{"formula": "zircon O4ScV", "case": "substitutional Cu on the vanadium site, 1/8 substitution", "xc": "revPBE0", "computed largest E_g near the Fermi energy [eV]": 2.627, "computed energy gap between occupied and unoccupied states [eV]": 2.468, "lab value": "undoped O4ScV (I41/amd): optical gap = 3.49 eV (77 K, lowest band of the luminescence excitation spectrum)"}
{"formula": "FeMgO5P", "sg": "P1", "case": "neutral Fe vacancy, 32-atom supercell", "xc": "HSE06", "computed largest E_g near the Fermi energy [eV]": 1.930, "computed energy gap between occupied and unoccupied states [eV]": 1.930, "total spin moment per cell [Bohr magnetons]": 4, "maximum local spin moment [Bohr magnetons]": 3.435}
{"formula": "La2O12W3", "sg": "C2/c", "case": "substitutional Sc on the La site, 1/4 substitution", "xc": "DD-r²SCANH", "computed largest E_g near the Fermi energy [eV]": 6.529, "computed energy gap between occupied and unoccupied states [eV]": 6.529}
{"formula": "BrCo2Na5S4", "sg": "Imm2", "xc": "HSE06", "computed largest E_g near the Fermi energy [eV]": 3.579, "computed energy gap between occupied and unoccupied states [eV]": 3.579, "maximum local spin moment [Bohr magnetons]": 2.542}
{"formula": "Ag2BeSe4Sn", "sg": "I-42m", "xc": "HSE12", "computed largest E_g near the Fermi energy [eV]": 1.044, "computed energy gap between occupied and unoccupied states [eV]": 1.044}
{"formula": "Cd4SSe2Te", "sg": "R3m", "xc": "r²SCAN+D3(BJ)", "computed largest E_g near the Fermi energy [eV]": 0.278, "computed energy gap between occupied and unoccupied states [eV]": 0.278}
{"formula": "As4BeCdGe2", "sg": "I-4", "xc": "HSE06", "computed largest E_g near the Fermi energy [eV]": 1.044, "computed energy gap between occupied and unoccupied states [eV]": 1.044}
{"formula": "ZrGeO4", "sg": "I41/a", "xc": "GW (G₀W₀@r²SCAN)", "computed largest E_g near the Fermi energy [eV]": 6.016, "computed energy gap between occupied and unoccupied states [eV]": 6.016}
{"formula": "InN6Sc4Y", "sg": "P3m1", "xc": "HSE06", "computed largest E_g near the Fermi energy [eV]": 1.393, "computed energy gap between occupied and unoccupied states [eV]": 1.393}
{"formula": "CuGeLa3S7", "sg": "P6_3", "case": "substitutional P on the S site (site 2 of 3), 1/14 substitution", "xc": "r2SCAN", "computed largest E_g near the Fermi energy [eV]": 1.277, "computed energy gap between occupied and unoccupied states [eV]": 0.226, "lab value": "undoped CuGeLa3S7 (hexagonal, P63): band gap = 2.57 eV (approximate)"}
{"formula": "F3K3O3W", "sg": "R3", "case": "substitutional N on the O site, 1/9 substitution", "xc": "RS-DDH", "remark": "doubtful", "computed largest E_g near the Fermi energy [eV]": 4.452, "lab value": "undoped F3K3O3W (monoclinic, Cm): band gap = 4.3 eV (298 K, minimum energy of interband transitions)"}
{"formula": "Cl6SbSe11", "sg": "P1", "case": "near pair", "xc": "GW (G₀W₀@HSE06)", "remark": "doubtful: the cells may differ in a second way, such as a distortion that only some of them made, so their differences needn't come from the stated change", "computed largest E_g near the Fermi energy [eV]": 1.339, "computed energy gap between occupied and unoccupied states [eV]": 1.339}
{"formula": "GeSi2Sn3", "sg": "Cm", "case": "substitutional In on the Sn site (site 2 of 6), 1/18 substitution", "xc": "GAM", "computed largest E_g near the Fermi energy [eV]": 0.335, "computed energy gap between occupied and unoccupied states [eV]": 0.000}
{"formula": "BeCd3Te4", "sg": "I-42m", "case": "substitutional Au on the Cd site (site 1 of 2), 1/15 substitution", "xc": "HSE06", "computed largest E_g near the Fermi energy [eV]": 1.385, "maximum local spin moment [Bohr magnetons]": 0.168}
{"formula": "BaMgO8Si2Sr2", "sg": "P-3m1", "xc": "PBEsol+D3(BJ)", "computed largest E_g near the Fermi energy [eV]": 4.855, "computed energy gap between occupied and unoccupied states [eV]": 4.855}
{"formula": "laurionite-type BaHIO", "xc": "vdW-DF-C09", "computed largest E_g near the Fermi energy [eV]": 3.985, "computed energy gap between occupied and unoccupied states [eV]": 3.985}
{"formula": "CaHfK2Se4", "sg": "P2/m", "case": "substitutional Sr on the K site (site 2 of 2), 1/8 substitution", "xc": "MS2", "computed largest E_g near the Fermi energy [eV]": 1.395, "computed energy gap between occupied and unoccupied states [eV]": 0.000}
{"formula": "Cu2S4Tl2Zr", "sg": "P-1", "case": "substitutional P on the S site (3-fold site), 1/12 substitution", "xc": "HSE06", "remark": "doubtful: a missing or small moment may come from starting with too little spin, or none", "computed largest E_g near the Fermi energy [eV]": 1.026, "computed energy gap between occupied and unoccupied states [eV]": 0.000}
{"formula": "In5S6Tl", "sg": "P2_1/m", "case": "substitutional Ga on the Tl site, 1/4 substitution", "xc": "r2SCAN", "computed largest E_g near the Fermi energy [eV]": 1.287, "computed energy gap between occupied and unoccupied states [eV]": 1.287}
{"formula": "Ga6AlP7", "sg": "I-4m2", "case": "In substituting for Ga (site 1 of 3), 16.7% In", "xc": "HSE06", "computed largest E_g near the Fermi energy [eV]": 2.122, "computed energy gap between occupied and unoccupied states [eV]": 2.122}
{"formula": "chalcopyrite As2SiZn", "sg": "I-42d", "xc": "DD-RSH-CAM", "computed largest E_g near the Fermi energy [eV]": 1.809, "computed energy gap between occupied and unoccupied states [eV]": 1.809, "lab value": "band gap = 1.7 eV (chalcopyrite, 298 K)"}
{"formula": "RbYIn2Cl6", "sg": "R3", "xc": "HSE06", "computed largest E_g near the Fermi energy [eV]": 4.313, "computed energy gap between occupied and unoccupied states [eV]": 4.313}
{"formula": "CuK2NbS4", "sg": "Fddd", "case": "substitutional Zn on the Cu site, 1/4 substitution", "xc": "PBEsol", "computed largest E_g near the Fermi energy [eV]": 1.841, "computed energy gap between occupied and unoccupied states [eV]": 0.000}
{"formula": "InGaAlSb3", "sg": "Pm", "case": "neutral In vacancy (site 2 of 2), 48-atom cell", "xc": "r2SCAN", "computed largest E_g near the Fermi energy [eV]": 0.366, "computed energy gap between occupied and unoccupied states [eV]": 0.000}